We ran HSE06 on Li14 O14 Pb3 Rb2 (space group Immm, #71) and found that its calculated band-gap energy is 3.43 eV.

When Cs1 Ga1 Sn1 Te4 (space group C2, #5) is calculated with r2SCAN+rVV10, the volume is 40.7 Å³/atom.

We ran r2SCAN on AuRhO2 (space group R-3m) and found that its calculated band-gap energy is 0.69 eV.

We ran r2SCAN on Co3 Mn1 Y2 (space group R-3m, #166) and found that its volume is 16.3 Å³/atom.

We ran G₀W₀@r2SCAN on fluorite-type barium difluoride and found that its minimum direct gap from r²SCAN-based G₀W₀ is 10.56 eV and its lowest direct bandgap relative to the fundamental bandgap (one-shot GW from r2SCAN) is 0.11 eV. Measurements on it find a smallest direct gap of 11.0 eV (far-UV reflectance).

When Cl2 F6 I1 Sb1 (space group P2/c, #13) is calculated with r2SCAN+D4, the volumetric mass density is 3.73 g/cc and the decomposition energy ΔEd (compound minus competing phases) is -39 meV atom⁻¹.

When La1 Pt5 (space group P6/mmm, #191) is calculated with r2SCAN, the formation energy is -0.82 eV/atom.

We ran r2SCAN on Ba1 Mg1 N3 Ta1 (space group Imm2, #44) and found that its bulk modulus B0 is 132 GPa.

When Cs3 Sb7 (space group P63mc, #186) is calculated with HSE06, the calculated band-gap energy is 1.75 eV.

When Ag1 H3 Rb2 (space group P21/c, #14) is calculated with r2SCAN, the volumetric mass density is 3.36 g/cc and the cohesive energy Ec is 2.07 eV/atom.

When CuCr2S4 (copper thiochromite) (space group P2/m, #10) is calculated with PBE, the volume is 18.1 Å³/atom. Experimentally, CuCr2S4 (Fd-3m) has a volume of 16.88 Å³/atom (diffraction).

We ran r2SCAN on Ca1 Cs2 H4 (space group I4/mmm, #139) and found that its ion-clamped dielectric constant (r²SCAN) is 3.07.

When F12 Li3 Mn2 Ni1 (space group I41md, #109) is calculated with r2SCAN+U, the volumetric mass density is 3.61 g/cc.

We ran r2SCAN on TcF4 (space group Fdd2) and found that its max. AM spin splitting is 0.13 eV, its average altermagnetic spin splitting is 0.038 eV and its altermagnetic (AM) stabilisation energy ΔE = min(E_non-AM) − min(EAM) is 13.2 meV per magnetic atom.

We ran LAK on K1 P1 Sr1 (space group P63/mmc, #194) and found that its volumetric mass density is 3.09 g/cc and its decomposition energy ΔEd (compound minus competing phases) is 49 meV atom⁻¹.

When Ca1 Cs2 F6 V1 (space group Fm-3m, #225) is calculated with r2SCAN, the maximum magnetic moment on an individual atom is 2.29 μ_B, the saturation magnetisation μ_0M_s is 0.00 T and the energy advantage of parallel spin alignment over the best alternative arrangement is 0.0 meV per magnetic atom.

When SrZnBiH (space group P63mc) is calculated with HSE06, the calculated band-gap energy is 1.02 eV.

We ran r2SCAN+D4 on Cl6 O1 S2 (space group P1, #1) and found that its volume is 28.8 Å³/atom.

When PdCl2 (space group C2/m) is calculated with DD-r2SCANH with spin-orbit coupling, the difference between the lowest direct and fundamental band gaps (E_dir − Eg) in DD-r2SCANH is 0.47 eV.

When Cs1 F11 Lu3 Na1 (space group P-6m2, #187) is calculated with PBE, the magnetization M is 0.00 μ_B/atom.

We ran r2SCAN+D4 on I1 Rh1 Te1 (space group P21/m, #11) and found that its formation energy is -0.42 eV/atom.

When Co4 K1 La1 P4 (space group P4/mmm, #123) is calculated with PBEsol, the formation energy is -0.84 eV/atom.

We ran r2SCAN on RuB2 (ruthenium diboride) (space group Pmmn, #59) and found that its volumetric mass density is 7.58 g/cc, its decomposition energy ΔEd (compound minus competing phases) is -14 meV atom⁻¹, its cohesive energy Ec is 6.54 eV/atom and its D(EF) is 0.18 per eV per atom. In the lab, it shows a density of 7.567 g/cm³ (X-ray).

We ran r2SCAN on hexagonal Laves phase NbFe2 and found that its magnetization M is 1.48 μ_B/atom.

We ran PBE on B4 Ba1 Rh2 Ru2 (space group P-4, #81) and found that its volumetric mass density is 8.20 g/cc, its cohesive energy Ec is 6.11 eV/atom and its D(EF) is 0.22 per eV per atom.

We ran HSE06 on Br5 Rb1 Tl4 (space group Cmcm, #63) and found that its calculated band-gap energy is 3.01 eV.

We ran r2SCAN on BaPtF6 (barium hexafluoroplatinate(IV)) (space group R-3, #148) and found that its ion-clamped dielectric constant (r²SCAN) is 2.73.

When Fe2 Mo3 N6 (space group Cm, #8) is calculated with r2SCAN, the volume is 10.3 Å³/atom.

When N2 Ru1 Sr2 (space group I4/mmm, #139) (compare: mixture) is calculated with LDA against the same mixture, the ΔE_LDA vs. competing-phase mixture is 81 meV atom⁻¹.

When As2 Ba1 O6 (space group P-31m, #162) is calculated with r2SCAN+rVV10, the shear modulus is 60 GPa and the E-modulus is 155 GPa.

We ran PBE on BeB4 (beryllium tetraboride) (space group Pnnm, #58) (nonmagnetic calculation) and found that its volume is 6.9 Å³/atom.

We ran HSE06 on KLiBeF4 (space group P63) and found that its calculated band-gap energy is 9.21 eV.